When SnSi6CGe6 (Cm, No. 8) is calculated with PET-OMAD-S (machine-learned potential), the arithmetic mean of the Voigt and Reuss shear moduli is 44.42 GPa, the VRH Young's modulus is 112.3 GPa, the VRH Poisson's ratio is 0.264, the calculated Vickers hardness (empirical relation) is 6.708 GPa, the longitudinal sound velocity vl (polycrystalline) is 5.628 km s⁻¹ and the vt (polycrystal) is 3.188 km s⁻¹. We ran SCAN on Co2Al (P63/mmc) (on the lattice of Pd2Al) and found that its magnetic moment per atom is 1.2 μB per atom. When C2H6Hg2O6S2 (C2/c, No. 15) (at 1.5 gigapascals) is calculated with MS0 (remark: doubtful), the hole conductivity effective mass (directional harmonic mean) is 1.812 m_0. When ScHfP2 (R-3m, No. 166) is calculated with N12, the min. optical phonon freq. at Γ (imag. as negative) is 172.2 cm⁻¹. When SiTa (I-4m2, No. 119) is calculated with DFT (r2SCAN), the crystallographic density Dx is 10.40 g/cc, the average nearest-neighbor distance is 2.525 angstrom, the unit cell dimension a is 4.846 angstrom, the lattice parameter c is 2.843 angstrom and the average distance from the Ta site to its 6 nearest neighbors is 2.631 angstrom. We ran PBEsol+DMFT on C14H16Cu2N8S4 (P-1, No. 2) (at 2 gigapascals) and found that its maximum long-time d-shell magnetic moment in the paramagnetic phase is 0.096 μ_B and its highest instantaneous on-site magnetic moment of the d electrons is 0.428 μ_B. When La7YO12 (Pm) (at 3 GPa) is calculated with DFT (r2SCAN), the largest Y–ligand distance in the first coordination shell is 2.637 angstrom and the volume strain εV is -2.486 %. When Cs3TcO4 (I-42m, No. 121) is calculated with hybrid DFT (HSE06) (remark: doubtful), the hole conductivity effective mass (directional harmonic mean) is 7.462 m_0. We ran DFT (r2SCAN) on Cu2ZnPbS4 (I-42m, No. 121) and found that its volume is 21 Å³ per atom. When PtNi3Cu2 (P-3m1, No. 164) is calculated with hybrid DFT (HSE06), the D(E) averaged from about 0.4 eV below to about 0.4 eV above EF is 0.235 states/eV per atom, the near-EF spin polarization is -9.29 % and the maximum site-projected spin moment is 1.010 μ_B. We ran PET-MAD-S 1.6 (machine-learned potential) on HfAl2Ta6C6 (Immm) (remark: without LO-TO splitting) and found that its highest-frequency Γ mode without LO–TO splitting is 741 cm⁻¹. When Sc6WO12 (R-3, No. 148) ([1-100] axis strained uniaxially by +2%) is calculated with DFT-PBEsol, the volume is 11 Å³ per atom. When unstrained Sc6WO12 (R-3) is measured, the volume is 11.64 Å³/atom (diffraction). We ran SevenNet-0 (machine-learned potential) on Ruddlesden-Popper Sr2TiO4 and found that its arithmetic mean of the Voigt and Reuss shear moduli is 68.80 GPa, its VRH Young's modulus is 173.9 GPa, its VRH Poisson's ratio is 0.264, its longitudinal sound velocity vl (polycrystalline) is 6.631 km s⁻¹, its vt (polycrystal) is 3.754 km s⁻¹ and its elastic Debye temperature θD is 516.3 K. When HfCo8 (I4/mmm, No. 139) is calculated with MACE-MPA-0 (machine-learned potential), the elastic modulus C44 is 109.2 GPa, the VRH Poisson's ratio is 0.296, the longitudinal sound velocity vl (polycrystalline) is 5.337 km s⁻¹, the vt (polycrystal) is 2.874 km s⁻¹ and the elastic Debye temperature θD is 418.4 K. When Cd3MnS3Se (P4/mmm, No. 123) is calculated with vdW-DF2 (remark: not the ground state), the E_f is -0.7 eV/atom. When CaPdP (Pmc2_1, No. 26) is calculated with HSE03, the volume is 20 Å³ per atom.